Simulation summary

Compound  Space group  System  Functional  Remark  Computed minimum direct energy gap [eV]  measured
ScAl5N6  C2/m  +2% uniaxial strain along [010], other dimensions held  HSE  -  4.424  -
ordered Hg0.25Zn0.75S  P3m1, No. 156  (10-10) in-plane biaxial strain of +2%  DFT-LDA  -  0.520  -
Ca2BiTaO6  I4/m, No. 87  pressurized to 10 GPa  r²SCAN  -  2.682  -
gamma-Li3PO4  -  (001) in-plane biaxial strain of -2%  HSE06@PBE  -  7.898  unstrained Li3PO4 (Pnma): optical gap = 8.16 eV (single crystal, 293 K, optical absorption edge at K = 100 cm-1)
Ge2NI  Pmn21  -  GW (G₀W₀@PBE)  -  1.336  -
ordered CdS0.5Se0.375Te0.125  Pm, No. 6  -  GGA-PBE  -  0.179  -
Si3As3N  P6_3/m, No. 176  -  GGA-PBE  -  1.224  -
ZnSiSe3  Cm, No. 8  pressurized to 1.5 GPa  HSE06@PBE  doubtful: the step to a band edge, which was taken from another method's bands, may not hold here  1.177  -
ordered AlP0.5As0.5  P-4m2, No. 115  +3% shear, axes [001] and [110]  WC  -  1.264  -
InGaAs2  P3m1  -  r2SCAN0  -  0.976  Ga0.5In0.5As (alloy, F-43m): band gap = 0.72 eV (polycrystal, 300 K, direct, n = 5e16 to 2.5e18 cm-3, photoconductivity)
CdI2-type MgBr2  -  (0001) in-plane biaxial strain of +0.5%  GW (G₀W₀@PBE)  -  6.330  unstrained MgBr2 (P-3m1): band gap = 8.2 eV
ordered Hf0.5Zr0.5O2  P-4m2, No. 115  +1.6% [110] uniaxial strain  r²SCAN  -  4.764  -